First-principles data

Crystal, Space group, Case, Functional, Remark, Result, lab value
Rb2Au2Se3S, "Amm2, orthorhombic", -, hybrid DFT (HSE06), -, calculated E_g^dir 2.267 eV, -
AlInV2O8, "C2/m, monoclinic", -, MGGAC, doubtful, harmonic average of the effective mass of holes over crystal directions 2.060 mₑ, -
Mg2Hg2ZnS5, R3m, -, DFT (PBEsol), -, bulk modulus K 61 GPa, -
Sr2TaNO3, "Cmcm, orthorhombic", -, LMBJ, doubtful, harmonic average of the effective mass of holes over crystal directions 0.655 mₑ, -
Sr2As2O2Te3, "C2/m, monoclinic", -, AK13, -, calculated energy band gap 0.81 eV, -
Au3PtGa4, "P4/mmm, tetragonal", -, hybrid DFT (HSE06), -, mean density of states in a window of roughly ±0.2 eV centred on E_F 0.236 states/eV per atom, -
InAl3PSb3, "R3m, rhombohedral", -, OFR2, -, heat of formation -0.25 eV per atom, -
Rb2TlKH4, "Cmmm, orthorhombic", -, BEEF-vdW, -, volume 25.7 A^3/atom, -
Hf2Mo2CN2, "Imm2, orthorhombic", with the lattice vectors of Hf2Nb2CN2, BEEF-vdW, -, mean density of states in a window of roughly ±0.2 eV centred on E_F 0.507 states/eV per atom, -
HfPtZn4, P6/mmm, -, DFT (PBEsol), -, room-temperature resistivity 16.4 micro-ohm cm, -
Mg2PbGeBi4, "I-4, tetragonal", -, DFT (r2SCAN), -, heat of formation 0.02 eV per atom, -
Cu2CdSiS2Se2, "Fmm2, orthorhombic", -, DFT (r2SCAN), -, lowest zone-centre optic mode frequency (negative when imaginary) 51.23 1/cm, -
Ba2AuSi, "R3m, rhombohedral", -, hybrid DFT (HSE06), -, mean density of states in a window of roughly ±0.2 eV centred on E_F 0.478 states/eV per atom; avg. Fermi velocity v_F 3.733 10⁵ m/s; polycrystalline shear modulus in the Voigt-Reuss-Hill approximation 7.57 GPa; Hill Young's modulus E_H 19.66 GPa; stiffness matrix element C11 51.69 GPa; stiffness matrix element C12 8.23 GPa, -
LiCdSb, "P63mc, hexagonal", -, DFT (r2SCAN), -, volume 24.5 A^3/atom, -
NaTlCdTe2, "C2/m, monoclinic", -, DFT (r2SCAN), -, lowest zone-centre optic mode frequency (negative when imaginary) 24.65 1/cm, -
Ni2RhAl, "P4/mmm, tetragonal", -, DFT (r2SCAN), -, heat of formation -0.46 eV per atom, -
ZrFeRhGa, "F-43m, cubic", +1.5% isotropic strain within the (001) plane, hybrid DFT (HSE06), -, lowest zone-centre optic mode frequency (negative when imaginary) 181.8 1/cm, -
Ba2ZrNbO6, "Fm-3m, cubic", -, BEEF-vdW, -, mean density of states in a window of roughly ±0.2 eV centred on E_F 0.237 states/eV per atom, -
SrCa2Si, "P4/mmm, tetragonal", -, DFT (r2SCAN), -, volume 34.7 A^3/atom, -
Tl3SbS3, "Cm, monoclinic", -, DFT (r2SCAN), -, lowest zone-centre optic mode frequency (negative when imaginary) -32.11 1/cm, -
Sr4Ag, "Pm-3m, cubic", -, DFT (r2SCAN), -, lowest zone-centre optic mode frequency (negative when imaginary) 42.21 1/cm; total EPC strength λ 0.169; electron mean free path at 300 K 15.34 nm, -
NbRuPdCu, "Pmmm, orthorhombic", with the lattice vectors of NbRuNiCu, DFT (PBEsol), -, average distance from each atom to its closest neighbor 2.567 Å; avg. NN distance at the Pd site (12 neighbors) 2.645 Å, -
Mg3BN3, "P63/mmc, hexagonal", -, rSCAN, -, volume 12.3 A^3/atom, volume 12.46 Å³/atom (diffraction)
Ca3Mg3In2, P-62m, -, EV93, -, calculated energy band gap 0.00 eV, -